{"compound": "CrO2", "space_group": "Pnma, #62", "method": "r²SCAN+U", "average volume per atom [Å³/atom]": 10.4, "measured": "CrO2 (P42/mnm): volume 9.50 Å³/atom (diffraction)"}
{"compound": "CsOH", "space_group": "Cmc21", "method": "r²SCAN", "average volume per atom [Å³/atom]": 18.5}